DFT results

Within HSE06+D3, VSeBr (space group P2₁/m) (at 2 GPa) (remark: doubtful: the k-points may have missed a band edge, or a crossing of bands) is found to have a calculated band gap Eg of 1.15 eV.
ordered Sr₀.₇₅Ca₀.₂₅O (space group Pm3̄m) (+1% [001] uniaxial strain) was studied in PBEsol, where its wavenumber of the lowest-lying optical phonon at the Brillouin zone centre (negative if imaginary) equals -48.91 cm⁻¹.
Within r2SCAN, In2C3N6 (space group C2/m) is found to have a wavenumber of the lowest-lying optical phonon at the Brillouin zone centre (negative if imaginary) of 72.83 cm⁻¹.
rubidium hexafluorobromate(V) (space group R3̄m) ((101̄0) biaxial strain, ε = +3%) was studied in PET-OMat-S (machine-learned potential) (remark: without LO-TO splitting), where its highest phonon wavenumber at q = 0 (without LO–TO splitting) equals 534 cm⁻¹. In the lab, unstrained RbBrF6 (R-3) shows a highest zone-centre phonon of 564 cm⁻¹ (powder, Raman spectroscopy at room temperature).